At the r²SCAN level, hexagonal YThBeAl2Si3 [P6_3mc] shows a net magnetic moment μ of 0.00 Bohr magnetons per atom.

At the r²SCAN+rVV10 level, rhombohedral YBiTe3 [R3m] shows a cell volume per atom of 34.5 A^3/atom.

According to r²SCAN, orthorhombic Ni3SnGe [Pnma] has a formation energy of -0.24 eV/atom.

At the r²SCAN level, KMg3AsTe2 [P63/mmc] shows a cell volume per atom of 30.6 A^3/atom.

According to PBEsol, HfTa2C3 [Immm] has a G-modulus of 224 GPa and a Young's modulus E of 543 GPa.

According to r²SCAN+rVV10, hexagonal Cs2BaIn4B4N4 [P-6m2] has a net magnetic moment μ of 0.00 Bohr magnetons per atom.

According to r²SCAN, a (100)-oriented surface of tetragonal TiTaC2 [I4_1/amd] has an electron work function of 3.62 eV.

According to G₀W₀@r²SCAN (with r²SCAN's spin-orbit coupling added), monoclinic CsAg2VSe3S [C2] has a calculated Eg^dir (G0W0+SOC) of 1.88 eV and a calculated ΔEg (direct minus fundamental, SOC-corrected G0W0) of 0.24 eV.

At the r²SCAN level, trigonal LaInTi2Sb2O12 [P312] shows a bulk modulus B of 158 GPa.

According to r²SCAN+U, monoclinic ZnMo2O4 [C2/c] has a weighted surface energy of the Wulff shape of 1.08 J/m², a Wulff area fraction of the main facet family of 41 %, a flatness of the equilibrium crystal shape of 1.4, an elongation of the equilibrium crystal shape of 1.06, an equilibrium morphology sphericity of 0.85 and a formation energy ΔEf for a 5 nm crystallite of -1.655 eV/atom.

According to r²SCAN, hexagonal Ti6InGa [P-6m2] has a bulk modulus B of 109 GPa.

According to HSE06, kusachiite (copper bismuth oxide) has a max. atomic moment of 0.71 μ_B, a μ_0M_s of 0.00 T and an energy of the lowest non-ferromagnetic order relative to the ferromagnetic state of -4 meV per magnetic atom. In the lab, it shows an ordered moment of 0.93 μB (for Cu, 1.5 K, neutron powder diffraction).

According to r²SCAN, a (0001)-oriented surface of rhombohedral Ca2Ag17 [R-3m] has a surface energy γ of 0.88 J/m².

According to r²SCAN, tetragonal HfPd2Ag [I4/mmm] has a formation energy of -0.58 eV/atom.

At the r²SCAN level, cubic Dy6Ni16Ge7 [Fm-3m] shows a bulk modulus B of 144 GPa.

According to RPBE, orthorhombic barium ferrate [Pnma] (compare: mixture) has a RPBE equilibrium volume of 16.88 A^3/atom, a RPBE enthalpy of formation ΔHf at 0 K of -1.676 eV/atom and a maximum local magnetic moment (RPBE) of 1.18 μ_B. When it is measured, the volume is 15.08 Å³/atom (diffraction).

According to r²SCAN+U, monoclinic Mn2FeSbO6 [P2_1/c] has a bulk modulus B of 186 GPa.

At the PBEsol level, Ta3B2C2 [P-6m2] shows a net magnetic moment μ of 0.00 Bohr magnetons per atom.

At the HSE06 level, orthorhombic Ca8Ga12O25(O2) [Cmm2] shows a cell volume per atom of 15.8 A^3/atom.

At the r²SCAN level, rhombohedral CaSi(BO3)2 [R-3] shows a density ρ of 3.27 g/cm^3, a ΔE vs. competing phases of 68 meV/atom and a cohesion energy of 6.52 eV/atom.

At the r²SCAN level, orthorhombic MgAlO(BO3) [Pmc2_1] shows a cell volume per atom of 8.8 A^3/atom. In experiments on MgAlO(BO3) (Pnma), the volume is 8.66 Å³/atom (diffraction).

According to PBEsol, BaNi2B2 [I4/mmm] has a formation energy of -0.18 eV/atom.

According to r²SCAN+U+rVV10, a (20-1)-oriented surface of monoclinic MnH4P2O6 [C2/c] has a surface energy γ of 0.24 J/m².

At the r²SCAN level, a (0001)-oriented surface of trigonal LiNi5Sn3 [P3m1] (spin-unpolarized) shows a surface energy γ of 0.34 J/m².